| Formula | Symmetry | Theory | Mean atomic volume [Å³ per atom] | lab value |
|---|---|---|---|---|
| AgAl3 | P4/mmm | DFT (PBE) | 17 | - |
| HgO | P63mc | PET-OMat-S+D3(BJ) (machine-learned potential) | 18 | HgO (Imm2): volume 16.13 Å³/atom (diffraction) |